compound & symmetry & functional & a-axis lattice constant [Å] & length of lattice vector b [Å] & unit cell dimension c [Å] & expt. \\
\hline
CsVO$_{3}$ & Pbcm & PBEsol & 5.416 & 12.168 & 5.766 & a = 5.393, b = 12.249, c = 5.786 Å (diffraction, on the paper's own axes) \\